Simulation summary

compound  symmetry  method  calculated band gap [eV]  lab value
Be$_{4}$ZnTe$_{5}$  I-4m2, #119  G0W0 with spin-orbit coupling  2.81  -
GaAl3O6  R3  hybrid DFT (HSE06)  6.84  GaAl3O6 (alloy, R-3c): band gap 7.88 eV (film, XPS energy-loss onset)
magnesium gallate  Imma, #74  GW (G₀W₀@r²SCAN)  5.46  -
CdBe2Te3  P42/mnm  hybrid DFT (HSE06)  2.56  -